DFT results

When Zr₃SrBa₂O₉ [P3̄m1] is calculated with MACE-MPA-0 (machine-learned potential) (remark: without LO-TO splitting), the ω_max(Γ) is 762 cm-1.

When Sn₃Si₅ [P3m1] is calculated with PET-OMAD-S (machine-learned potential) (remark: without LO-TO splitting), the ω_max(Γ) is 434 cm-1.

When In3AlO6 [Cm] is calculated with SevenNet-0 (machine-learned potential) (remark: doubtful: it relaxed to a cell whose proportions differ from the given one's by over 8%; without LO-TO splitting), the ω_max(Γ) is 661 cm-1.

We ran MACE-MPA-0+D3(BJ) (machine-learned potential) on CdCl2-type NiCl₂ (-3% biaxial strain in the (0001) plane) (remark: without LO-TO splitting) and found that its ω_max(Γ) is 266 cm-1.

When ZrGeO₄ [I4̄m2] is calculated with PET-OMAD-S (machine-learned potential) (remark: without LO-TO splitting), the ω_max(Γ) is 711 cm-1. Measurements on ZrGeO4 (I41/a) find a highest zone-centre phonon of 802 cm⁻¹ (powder, Raman spectroscopy).

We ran DFT-PBEsol on Sc2GaN3 [I4/mmm] (-3.6% uniaxial strain along [001], other dimensions held) (remark: without LO-TO splitting) and found that its ω_max(Γ) is 733 cm-1.

We ran DFT-PBE on corundum-type In2O3 [R-3c] (+2% biaxial strain in the (0001) plane, other dimensions held) (remark: without LO-TO splitting) and found that its ω_max(Γ) is 527 cm-1. Experimentally, In2O3 (R-3c) has a highest zone-centre phonon of 590 cm⁻¹ (the highest Raman-active mode, of Eg symmetry, at room temperature, by Raman scattering, on a powder).

When In3GaSe3S [P3m1] is calculated with PET-OMat-S+D3(BJ) (machine-learned potential) (remark: without LO-TO splitting), the ω_max(Γ) is 277 cm-1.

When cubic BaF₂ [Fm3̄m] is calculated with SevenNet-0 (machine-learned potential) (remark: without LO-TO splitting), the ω_max(Γ) is 233 cm-1. As measured, it has a highest zone-centre phonon of 240.9 cm⁻¹ (fluorite, single crystal, 300 K, Raman spectroscopy).

We ran PET-OMat-S (machine-learned potential) on high-temperature tetragonal NbPO₅ (-3% biaxial strain in the (001) plane) (remark: without LO-TO splitting) and found that its ω_max(Γ) is 1193 cm-1.

When Ga2SeS [P-6m2] is calculated with PBE+D3(BJ) (remark: without LO-TO splitting), the ω_max(Γ) is 342 cm-1. In the lab, GaSe0.5S0.5 (alloy, layered hexagonal, P63/mmc) shows a highest zone-centre phonon of 340 cm⁻¹ (Raman spectroscopy).

We ran PET-MAD-S 1.6 (machine-learned potential) on a 2D slab of As₂Se₃ (+1.6% uniaxial strain along a shortest lattice vector, other dimensions held) (remark: doubtful: it relaxed to a cell whose proportions differ from the given one's by over 8%; without LO-TO splitting) and found that its ω_max(Γ) is 285 cm-1.

We ran MACE-MPA-0 (machine-learned potential) on InGaS2 [P4/mmm] (remark: without LO-TO splitting) and found that its ω_max(Γ) is 228 cm-1.

We ran MACE-MPA-0 (machine-learned potential) on LiBiZr2O6 [R3] (remark: without LO-TO splitting) and found that its ω_max(Γ) is 726 cm-1.

We ran CHGNet 0.3.0 (machine-learned potential) on AuWK₂F₆ [Fm3̄m] (remark: without LO-TO splitting) and found that its ω_max(Γ) is 477 cm-1.

We ran SevenNet-0+D3(BJ) (machine-learned potential) on WHfO₅ [Pmn2₁] (remark: without LO-TO splitting) and found that its ω_max(Γ) is 945 cm-1.

When AgNO₂ [Imm2] (+1.2% uniaxial strain along [100]) is calculated with DFT (LDA) (remark: without LO-TO splitting), the ω_max(Γ) is 1304 cm-1.

We ran MACE-MPA-0 (machine-learned potential) on VZrSi₄ [P2] (remark: without LO-TO splitting) and found that its ω_max(Γ) is 397 cm-1.

When GaFe [Pm3̄m] (on the lattice of RuGa) is calculated with DFT-PBEsol (remark: without LO-TO splitting), the ω_max(Γ) is 199 cm-1.

We ran CHGNet 0.3.0 (machine-learned potential) on In₂NAs [P3m1] (on the lattice of In2NP) (remark: without LO-TO splitting) and found that its ω_max(Γ) is 336 cm-1.

We ran PET-OMat-S (machine-learned potential) on B6P [R-3m] (at 6 GPa) (remark: without LO-TO splitting) and found that its ω_max(Γ) is 1075 cm-1.

When Al₂In₄As₅Sb [P1] is calculated with PET-OMat-S+D3(BJ) (machine-learned potential) (remark: without LO-TO splitting), the ω_max(Γ) is 325 cm-1.

We ran MACE-MPA-0 (machine-learned potential) on Nb₃TaAs₂Sb₂ [Cm] (remark: without LO-TO splitting) and found that its ω_max(Γ) is 252 cm-1.

We ran DFT-r2SCAN on hexagonal GaN (remark: without LO-TO splitting) and found that its ω_max(Γ) is 697 cm-1. As measured, GaN (P63mc) has a highest zone-centre phonon of 692 cm⁻¹ (300 K, inelastic x-ray scattering).